{"formula": "MgCdTe2", "sg": "I-42d", "case": "(110) surface, 9.1 Å film", "xc": "optB88-vdW", "electron affinity [eV]": 3.58}
{"formula": "chalcopyrite GaCuSe₂", "xc": "SCAN", "calculated widest DOS gap near the Fermi level EF [eV]": 0.586, "calculated electronic gap between occupied and empty levels [eV]": 0.586, "experiment": "band gap 1.68 eV (chalcopyrite, 300 K)"}
{"formula": "AgCu₂Rh", "sg": "#10", "xc": "PET-OMat-S (machine-learned potential)", "mean atomic volume [A^3/atom]": 14.0}
{"formula": "Zn₅MgS₂Se₃Te", "sg": "#6", "xc": "LAK", "remark": "doubtful: it includes the strain energy of another functional's geometry", "formation energy per atom [eV atom⁻¹]": -0.96}
{"formula": "Bi₂Th", "sg": "#129", "xc": "DFT-r2SCAN", "cell length a [angstrom]": 4.542, "unit cell dimension c [angstrom]": 9.374, "density [g/cm^3]": 11.16, "mean nearest-neighbor separation [angstrom]": 3.278, "min. internuclear distance [angstrom]": 3.212, "experiment": "a = 4.492, c = 9.298 Å (diffraction)"}
{"formula": "WMo₂Te₆", "case": "free-standing 2D crystal", "xc": "RPBE", "electron affinity [eV]": 3.54}
{"formula": "Pb₅S₄Se", "sg": "#166", "xc": "DFT-PBE", "remark": "doubtful: the gap is so narrow that the bands may be inverted", "hole effective mass (harmonic mean over directions) [mₑ]": 0.108}
{"formula": "ScGe", "sg": "#63", "case": "(001) surface, 5.6 Å film", "xc": "DFT (LDA)", "remark": "doubtful: it includes the strain energy of another functional's geometry", "surface formation energy [J/m^2]": 1.66}
{"formula": "Lu₂O₃", "sg": "#167", "xc": "MACE-MPA-0+D3(BJ) (machine-learned potential)", "formation energy per atom [eV atom⁻¹]": -3.92, "experiment": "Lu2O3 (cubic, Ia-3): formation enthalpy -1878.2 kJ/mol, or -3.8932 eV/atom (298 K)"}
{"formula": "SnSrP", "sg": "#129", "case": "(001) surface, 8.9 Å film", "xc": "DFT-r2SCAN", "remark": "doubtful", "vacuum work function [eV]": 4.61}
{"formula": "PbAu₂BaO₄", "sg": "#12", "case": "(010) surface, 3.8 Å film", "xc": "DFT-PBE", "electron affinity [eV]": 4.88}
{"formula": "ZnMg₃I₈", "sg": "#164", "xc": "rev-vdW-DF2", "electron effective mass m* [mₑ]": 0.54}
{"formula": "Sn4C3Ge", "sg": "P3m1", "case": "(11-20) surface, 9.4 Å film", "xc": "DFT-r2SCAN", "remark": "doubtful: it includes the strain energy of another functional's geometry", "surface formation energy [J/m^2]": 0.95}
{"formula": "MoSi", "sg": "P213", "xc": "DFT-PBEsol", "near-Fermi-level density of states (DOS, window half-width ≈ 0.2 eV) [states/eV per atom]": 0.678}
{"formula": "AlB2-type NbB₂", "sg": "#191", "case": "(11-20) surface, 9.3 Å film", "xc": "DFT-PBEsol", "remark": "doubtful", "near-Fermi-level density of states (DOS, window half-width ≈ 0.2 eV) [states/eV per atom]": 0.315}
{"formula": "SnGe₃O₈", "sg": "#65", "case": "neutral O vacancy defect (site 2 of 3), 24-atom cell, from the pure elements", "xc": "DFT-PBE", "E_f [eV]": 4.08}
{"formula": "Hf₅N₅S₂", "sg": "#12", "xc": "SevenNet-l3i5 (machine-learned potential)", "formation energy per atom [eV atom⁻¹]": -1.61}
{"formula": "Li₂PNO₆", "sg": "#155", "xc": "MACE-MPA-0 (machine-learned potential)", "bulk modulus K [GPa]": 28}
{"formula": "Cd₂PCl", "sg": "#160", "case": "(11-20) surface, 8.6 Å film", "xc": "WC", "electron affinity [eV]": 4.36}
{"formula": "BaSrTi2O6", "sg": "Cm", "case": "neutral Ti vacancy (site 1 of 2), 30-atom cell", "xc": "DFT-r2SCAN", "calculated widest DOS gap near the Fermi level EF [eV]": 1.863, "calculated electronic gap between occupied and empty levels [eV]": 0.000, "experiment": "Ba0.5Sr0.5TiO3 (alloy, Pm-3m): optical gap 3.2 eV (film, spin-coated at 8000 rpm on Si(100), annealed 850 C, reflectance Tauc plot)"}
{"formula": "Sn₂CGe", "sg": "#160", "case": "(11-20) surface, 3.9 Å film", "xc": "DFT (LDA)", "electron affinity [eV]": 4.20}
{"formula": "Ge₂SeTe", "sg": "#8", "xc": "DFT-PBEsol", "formation energy per atom [eV atom⁻¹]": -0.17}
{"formula": "Li₄SrCTe", "sg": "#160", "case": "(11-20) surface, 4.3 Å film", "xc": "DFT-PBE", "remark": "doubtful: the cells may differ in a second way, such as a distortion that only some of them made, so their differences needn't come from the stated change", "calculated band gap [eV]": 0.44}
{"formula": "Pt₃S₂Se₄", "sg": "#156", "xc": "SCAN", "near-Fermi-level density of states (DOS, window half-width ≈ 0.4 eV) [states/eV per atom]": 0.116}
{"formula": "Bi₄AsTe₄I", "sg": "#12", "case": "(010) surface, 4.3 Å film", "xc": "DFT (LDA)", "remark": "doubtful: it includes the strain energy of another functional's geometry", "surface formation energy [J/m^2]": 0.33}
{"formula": "BP", "sg": "#44", "case": "Sn replacing P, under -1.2% of biaxial strain in the (110) plane, 1 in 16", "xc": "DFT-PBE", "calculated widest DOS gap near the Fermi level EF [eV]": 0.471, "calculated electronic gap between occupied and empty levels [eV]": 0.000, "experiment": "undoped BP (F-43m): band gap 2.0 eV (298 K)"}
{"formula": "SrH2", "case": "(001) film, about 14 Å thick, with Cl for the outermost H", "xc": "DFT-PBE", "calculated band gap [eV]": 3.27}
{"formula": "SiGe", "sg": "#8", "xc": "DFT-r2SCAN", "cell length a [angstrom]": 13.01, "b-axis length [angstrom]": 3.924, "unit cell dimension c [angstrom]": 5.549}
{"formula": "Sr₂OS", "sg": "#166", "case": "(11-20) surface, 5.9 Å film", "xc": "DFT-PBE", "ionisation energy [eV]": 3.83}
{"formula": "PtAg3Cu4", "sg": "R3m", "case": "(11-20) surface, 6.8 Å film", "xc": "DFT-r2SCAN", "calculated band gap [eV]": 0.00}
{"formula": "InGa3Al2N6", "sg": "P-4m2", "case": "Zn substituting for In, 1 in 4", "xc": "DFT-PBEsol", "cell length a [angstrom]": 3.184, "unit cell dimension c [angstrom]": 13.66, "⟨dNN⟩ (dopant site, 4-fold coordination) [angstrom]": 2.023, "volumetric strain based on volume per atom [%]": -1.150}
{"formula": "ZrO2", "sg": "Pca21", "case": "neutral Zr vacancy, 24-atom cell", "xc": "DFT-PBEsol", "net μ_spin per cell [μB]": 4, "max. atomic spin moment ms [μB]": 0.814}